GaAl3N4 (Cm), Cm order | PBEsol | relative energy taking the Pm atomic ordering with 38% unlike-species pairs as zero: 0.804 meV/atom
zincblende AlN, uniaxial strain ∥ [001]: +1% | CHGNet 0.3.0+D3(BJ) (machine-learned potential) | atomic volume: 10 Å³ per atom; vs expt.: unstrained AlN (P63mc): volume = 10.43 Å³/atom (diffraction)
AgAlTe2 (Amm2), at 1 GPa | LDA | average DOS within approximately ±0.2 eV of the Fermi level: 0.234 states/eV per atom | mean Fermi velocity ⟨vF⟩: 9.343 10⁵ m/s
AuMn (#221) | PBE (remark: not the ground state) | total magnetic moment per atom: 2.0 μB/atom
hcp Sr | AM05 | bulk modulus: 12 GPa; vs expt.: Sr (Fm-3m): bulk modulus = 11.6 GPa (298 K, isothermal)
rutile TiO₂ (#136), at a pressure of 3 GPa | PW91 (remark: doubtful) | average electron effective mass: 0.88 m₀; vs expt.: TiO2 (anatase, I41/amd) at ambient pressure: electron mass = 1 m_e (approximate)
BaSrTi₂O₆ (#107), +2.4% equibiaxial strain in (001) | GLLB-SC | average electron effective mass: 0.81 m₀
MoReSe₄, isolated sheet, biaxially strained in plane by +1.5% | PW91 | E_vac − EF: 4.4 eV
CoPtNi (#156) | PBEsol | atomic volume: 12 Å³ per atom
defect chalcopyrite ZnGa₂Te₄ | PBE | volumetric mass density: 5.369 g/cm^3 | mean nearest-neighbour (NN) spacing: 2.676 Å | a-axis length: 6.066 Å | cell length c: 12.02 Å | avg. NN distance at the Zn site (4 neighbors): 2.691 Å; vs expt.: density = 5.67 g/cm³ (defect chalcopyrite, structure uncertain), a = 5.937, c = 11.87 Å (defect chalcopyrite, 298 K, structure type marked uncertain)
In₄PAs₃ (#160), uniaxial strain ∥ [112̄0]: +2.4% | HSE06 | calculated band gap: 0.4 eV
ThV₂H₂ (#191) | PET-OMat-S (machine-learned potential) | bulk modulus: 96 GPa